ordered Ga0.25Al0.75As (space group Amm2), +2.4% (100) biaxial strain, out-of-plane dimension fixed; GFN1-xTB (tight binding) (remark: without LO-TO splitting); top zone-centre optical mode 323 cm-1
Au2PdIn (space group P4/mmm), -3% biaxial strain in the (001) plane, other dimensions held; PBEsol (remark: without LO-TO splitting); top zone-centre optical mode 190 cm-1
ordered In0.5Ga0.5Sb (space group P3m1), -3% (0001) biaxial strain; LDA (remark: without LO-TO splitting); top zone-centre optical mode 223 cm-1
trigonal Te, +2.4% (0001) biaxial strain; r2SCAN+D3(BJ)-ATM (remark: without LO-TO splitting); top zone-centre optical mode 144 cm-1; vs lab value: unstrained Te (trigonal, P3121): highest zone-centre phonon 140 cm⁻¹ (300 K, Raman scattering)
ordered Zr0.5Ti0.5O2 (space group Pnc2); PBEsol (remark: without LO-TO splitting); top zone-centre optical mode 782 cm-1; vs lab value: Zr0.5Ti0.5O2 (zirconium titanate, Zr/Ti disordered, Pbcn): highest zone-centre phonon 790 cm⁻¹ (powder, Raman spectroscopy)
BScN2 (space group P-4m2); PBE (remark: without LO-TO splitting); top zone-centre optical mode 778 cm-1
w-InN, uniaxial [0001] strain of +3%; PBEsol+D3(BJ) (remark: without LO-TO splitting); top zone-centre optical mode 571 cm-1; vs lab value: InN (F-43m): highest zone-centre phonon 457 cm⁻¹ (film, Raman scattering)
ordered PbHf0.5Zr0.5O3 (space group P4/mmm); SevenNet-0 (machine-learned potential) (remark: without LO-TO splitting); top zone-centre optical mode 737 cm-1